Simulation summary

InGa₂P₂Sb (space group Cm, no. 8), (010) surface, film 6.2 angstroms in thickness | r2SCAN meta-GGA | ionization potential 5.32 eV
perovskite CaFeO₃ (space group Pnma, no. 62) | HISS | highest spin moment of any atom 3.731 μ_B; vs expt.: ordered moment 3.5 μB (for Fe, the larger of two Fe moments, in a spiral model, at 15 K, by neutron diffraction, on a powder)
Au₅Ag₄Al (space group P4/mmm, no. 123), lead substituting for aluminum, 1 out of 4 | DFT (PBEsol) | substitutional energy 2.57 eV
Mg₂ZnO₃ (space group Ama2, no. 40), (010) surface, film 11.9 angstroms in thickness | DFT (PBEsol) | ionization potential 5.68 eV
Cs₂K₂HgSb₂ (space group R-3m, no. 166), (11-20) surface, film 15.2 angstroms in thickness | DFT-LDA | electron affinity 1.95 eV
Ga₇P₄AsSb₂ (space group Cm, no. 8), neutral vacant gallium site (site 2 of 7), 28-site supercell, all Δμ = 0 relative to the elemental phases | PET-OMat-S (machine-learned potential) | energy of formation 3.38 eV
Ca₂MgS₃ (space group Immm, no. 71), (001) surface, film 11.6 angstroms in thickness | WC | ionization potential 3.97 eV
BaLaTe₂ (space group P4/mmm, no. 123), selenium substituting for tellurium (next to 4 Ba and 2 La), 1 out of 16 | MS-PBEl (remark: doubtful: it includes the strain energy of another functional's geometry) | substitutional energy -0.57 eV